DFT results

beta-zirconium, 1.5 GPa
functional: PBE
volume: 22.5 Å³ per atom
experimental value: Zr (Im-3m) at ambient pressure: volume 23.72 Å³/atom (diffraction)

BiTiO3 [P4mm]
functional: rev-vdW-DF2
formation energy: -2.22 eV per atom

Pb2Zn3SiCl18, 2D sheet
functional: PBEsol
ionization energy: 7.66 eV

NbSi4C5 [R3m, No. 160]
functional: PBEsol
formation energy: -0.09 eV per atom

Pd2Co5Ni [P3m1, No. 156], biaxially strained by +3% in the (0001) plane, cell otherwise fixed
functional: LDA
mean distance to the nearest neighbour: 2.463 Å
shortest distance from Co to its first shell of neighbours: 2.405 Å
longest distance from Co to its first shell of neighbours: 2.610 Å

Ga2BiYO6 [R3, No. 146]
functional: GW (G₀W₀@PBE)
calculated band gap: 4.15 eV

AuCs2SbCl6 [P4/mmm, No. 123]
functional: r2SCAN
remark: doubtful
density of states at the Fermi level: 0.179 states/eV per atom

KCdSb [P4/nmm], +1% biaxial strain in the (001) plane
functional: PBE0
calculated band gap: 0.00 eV

ordered Sn0.5Ge0.25Si0.25 [P3m1, No. 156]
functional: PBE
remark: without LO-TO splitting
highest zone-center phonon: 326 cm⁻¹

TiRuSr2O6 [P4/mmm, No. 123], (001) biaxial strain, ε = -0.8%
functional: PBE
remark: doubtful
largest spin moment on one atom: 0.478 μB

GaZnHgSb2 [P2/m, No. 10], 2 GPa
functional: MACE-MPA-0 (machine-learned potential)
volume: 25.7 Å³ per atom

InF3 [Pm-3m]
functional: PET-MAD-S 1.6 (machine-learned potential)
volume: 17.6 Å³ per atom
experimental value: InF3 (R-3c): volume 15.19 Å³/atom (diffraction)